Simulation summary

When Co2AlB2 (space group Cmmm) is calculated with DFT-PBE, the largest atomic moment is 0.18 μB, the magnetisation is 0.10 T, the size of the spin polarisation at Fermi level is 20 % and the lead of parallel spins over the best other order is 1 meV per magnetic atom. When LiCuO2 (space group #12) (compare: structure) is calculated with DFT (LDA), the volume in LDA is 8.83 Å³ per atom and the formation energy in LDA is -1.342 eV per atom. We ran PBEsol, Reuss's bound at 300 K on tetragonal lanthanum orthovanadate and found that its Reuss bulk modulus at 300 K by PBEsol is 108 GPa. In the lab, LaVO4 (I41/amd) shows a bulk modulus of 93 GPa (nanostructure, high-pressure XRD). When AlRh(BO3)2 (space group #148) is calculated with DFT-HSE06, the calculated least direct gap is 4.28 eV.